{"compound": "rock-salt KCl", "space_group": "Fm-3m, #225", "system": "under an applied pressure of 2 GPa", "method": "PBEsol", "remark": "without LO-TO splitting", "highest-frequency Γ mode without LO–TO splitting [cm⁻¹]": 171, "measured": "KCl (Fm-3m) at ambient pressure: highest zone-centre phonon 145.4 cm⁻¹"}
{"compound": "BaMg2Bi2", "space_group": "P-3m1", "method": "PBEsol", "remark": "without LO-TO splitting", "highest-frequency Γ mode without LO–TO splitting [cm⁻¹]": 225}
{"compound": "PdHg2", "space_group": "P4/mmm, #123", "method": "LDA", "remark": "without LO-TO splitting", "highest-frequency Γ mode without LO–TO splitting [cm⁻¹]": 192}
{"compound": "PdZnF6", "space_group": "R-3, #148", "method": "PET-OMAD-S (machine-learned potential)", "remark": "without LO-TO splitting", "highest-frequency Γ mode without LO–TO splitting [cm⁻¹]": 570}
{"compound": "Pb2SSe", "space_group": "P3m1, #156", "method": "PBEsol", "remark": "without LO-TO splitting", "highest-frequency Γ mode without LO–TO splitting [cm⁻¹]": 158}
{"compound": "alpha-rhombohedral B", "method": "PBEsol", "remark": "without LO-TO splitting", "highest-frequency Γ mode without LO–TO splitting [cm⁻¹]": 1183}
{"compound": "Ca2ZnN2", "space_group": "I4/mmm", "system": "at 16 GPa", "method": "PET-OMAD-S (machine-learned potential)", "remark": "without LO-TO splitting", "highest-frequency Γ mode without LO–TO splitting [cm⁻¹]": 744}
{"compound": "delafossite ScCuO2", "space_group": "R-3m", "system": "at 7.5 GPa", "method": "PBEsol", "remark": "without LO-TO splitting", "highest-frequency Γ mode without LO–TO splitting [cm⁻¹]": 731}